Q: What does HSEsol give for GeS23Sc24Te12 [Pmm2, #25]?
A: The calculated energy gap is 0.80 eV.

Q: What does DD-r2SCANH with spin-orbit coupling give for CdS2Sn [R-3m, #166]?
A: The calculated energy gap is 0.74 eV.

Q: What does HSE06 give for Ba2N6O6Sr2W3Zr [R-3m, #166]?
A: The calculated energy gap is 0.21 eV.

Q: What does HSE06 give for NaSr4GaAs2Te3 [Cccm]?
A: The calculated energy gap is 1.76 eV.

Task: estimate the r2SCAN result for Mg17Si12 [I-43m, #217].
Answer: calculated energy gap 0.00 eV

Q: What does HSE06 give for B4NaO12Sr4Y [P2/m, #10]?
A: The calculated energy gap is 5.60 eV.

Q: What does HSEsol give for O4TiZn2 [R-3, #148]?
A: The calculated energy gap is 5.07 eV.
When O4TiZn2 (cubic inverse spinel, Fd-3m) is measured, the optical gap is 3.44 eV (direct Tauc plot, phase assigned within multiphase powder, diffuse reflectance Tauc plot).

Q: What does HSE06 give for F5NaOTe [P4/n, #85]?
A: The calculated energy gap is 5.35 eV.

Task: estimate the r2SCANh result for Ag6AuF36Mn5 [P-1, #2].
Answer: calculated energy gap 1.26 eV

Task: estimate the r2SCANh result for CsScSeTe [P-3m1, #164].
Answer: calculated energy gap 1.24 eV

Task: estimate the r2SCAN+U result for wolframite-type MgMoO4.
Answer: calculated energy gap 3.00 eV
In experiments on MgMoO4 (C2/m), the optical gap is 4.97 eV (the energy at which the edge's Urbach tails converge, from 100 to 500 K, by optical absorption, on a single crystal).

Task: estimate the r2SCAN+rVV10 result for In2SSe [R3m, #160].
Answer: calculated energy gap 0.97 eV